[r2SCAN] Mo3Tc2Si3 (Ibam, #72), spin-orbit: if heavy: ω_log (r2SCAN, with any SOC correction) = 17.5 meV, intrinsic London penetration depth from r²SCAN, with any correction for spin-orbit coupling = 89 nm, r2SCAN superconducting coherence length in the clean limit, including any spin-orbit correction = 14 nm, relative spread of the superconducting gap over the Fermi surface (r2SCAN, with any SOC correction) = 53 %, electron–phonon coupling constant times mean square phonon energy (r2SCAN, including any spin–orbit correction) = 441 meV²
[r2SCAN+rVV10] Au2PbP2 (Cmcm, #63): theoretical band gap E_g = 0.00 eV
[r2SCAN+rVV10] NF3 (nitrogen(III) fluoride) (P63mc, #186): E_compound − E_competing phases = -488 meV atom⁻¹
[r2SCAN+rVV10] LaIr4Sn2GeSb9 (P1, #1): total magnetic moment per atom = 0.00 μ_B/atom
[PBEsol] IrBeB3 (Pmn21, #31): crystallographic density D_x = 9.48 g cm⁻³, E_compound − E_competing phases = 90 meV atom⁻¹
[r2SCAN+rVV10] (100)-oriented α-molybdic oxide surface (Pnma, #62): surface energy per unit area = 0.21 J/m²
[r2SCAN] K2Ca6Si4O15 (P2/c, #13): volume per atom = 13.0 Å3/atom
[r2SCAN+rVV10] ZrSnSi2Se6 (R3, #146): K_0 = 30 GPa
[HSE06] PtSnO4 (C2/m): theoretical band gap E_g = 2.98 eV
[r2SCAN] VO2 (vanadium dioxide) (Pbcn, #60): enthalpy of formation = -2.62 eV per atom; vs experimental value: V2O4 (α, P21/c): formation enthalpy = -341.1 kcal/mol, or -2.465 eV/atom (298 K)
[Boltzmann equation in r2SCAN] ZnGa2GeN4 (I-42m, #121), temperature: 300, grain: 20: mean κ_lat at T = 300 K obtained by solving the phonon Boltzmann equation with r2SCAN force constants = 88.43 W/m·K, κ_lat along the lowest-conductivity axis (T = 300 K, BTE, r²SCAN) = 86.79 W/m·K, r2SCAN Boltzmann-transport lattice thermal conductivity anisotropy (highest/lowest direction) at 300 K = 1.06, average phonon broadening relative to mode frequency at 300 K from the BTE with the r2SCAN functional = 0.39 %, wave-like tunneling fraction of the lattice thermal conductivity at 300 K from the Boltzmann transport equation with r2SCAN = 0.20 %, average lattice thermal conductivity at 300 K for a grain size of 20 nm (r2SCAN) = 11.1 W/m·K
[r2SCAN] Cs3CdGaO4 (P212121, #19): enthalpy of formation = -1.62 eV per atom
[r2SCAN] (211)-oriented Sm4MgRh surface (F-43m, #216): surface energy per unit area = 1.09 J/m²
[r2SCAN+U] CuNb2O6 (copper niobate) (I222, #23): E_compound − E_competing phases = 26 meV atom⁻¹
[r2SCAN] LiMnFeSiN4 (I-4, #82) (remark: the magnetic order is undecided): total magnetic moment per atom = 0.25 μ_B/atom
[r2SCAN+rVV10] Li2CdSnS4 (Pmn21, #31), NM calculation: theoretical minimum direct energy gap = 2.46 eV; vs experimental value: Li2CdSnS4 (Pmn21): band gap = 3.26 eV (powder, diffuse reflectance)
[r2SCAN] chalcopyrite magnesium silicon nitride (I-42d, #122): crystallographic density D_x = 3.16 g cm⁻³, E_compound − E_competing phases = 33 meV atom⁻¹, cohesive energy = 5.33 eV per atom; vs experimental value: MgSiN2 (Pna21): density = 3140 kg/m³, or 3.14 g/cm³ (ceramic, 300 K)
[r2SCAN] SnP (tin monophosphide) (Cmcm, #63): total magnetic moment per atom = 0.00 μ_B/atom
[r2SCAN+rVV10] In4Bi3 (Cmcm): total magnetic moment per atom = 0.00 μ_B/atom
[r2SCAN+rVV10] (221)-oriented La2SnS5 surface (Pbam, #55): surface energy per unit area = 0.76 J/m²
[r2SCAN] CoAl5Te3O18 (P42nm, #102): crystallographic density D_x = 5.53 g cm⁻³, E_compound − E_competing phases = 0 meV atom⁻¹, cohesive energy = 5.17 eV per atom
[HSE06] dimorphite (tetraarsenic trisulfide): theoretical band gap E_g = 2.79 eV
[r2SCAN] La3PdGa3Si2 (P-62m, #189): theoretical band gap E_g = 0.00 eV
[r2SCAN] Zr2Nb2Zn (I4/mmm, #139): theoretical band gap E_g = 0.00 eV